Calculated properties

Task: estimate the HSEsol result for monoclinic Nb₂PRbS₁₀ in Pc.
Answer: optical dielectric constant 4.87, lowest optical phonon frequency at Γ 23 cm-1 and ω_max(Γ) with LO–TO splitting 659 cm-1

Task: estimate the DFT-HSE06 result for cristobalite-type boron phosphate.
Answer: optical dielectric constant 2.45, lowest optical phonon frequency at Γ 227 cm-1 and ω_max(Γ) with LO–TO splitting 1298 cm-1
Experiment gives it an electronic permittivity of 2.7 (tetragonal I-4, single crystal, in the basal plane, 300 K, FTIR reflectivity).

Task: estimate the DFT-r2SCAN result for cubic Hg₃MgTe₄ in P4̄3m.
Answer: optical dielectric constant 10.70

Task: estimate the r2SCAN0 result for normal spinel magnesium aluminate.
Answer: optical dielectric constant 2.77, lowest optical phonon frequency at Γ 274 cm-1 and ω_max(Γ) with LO–TO splitting 883 cm-1
In experiments on it, the electronic permittivity is 3 (square of refractive index).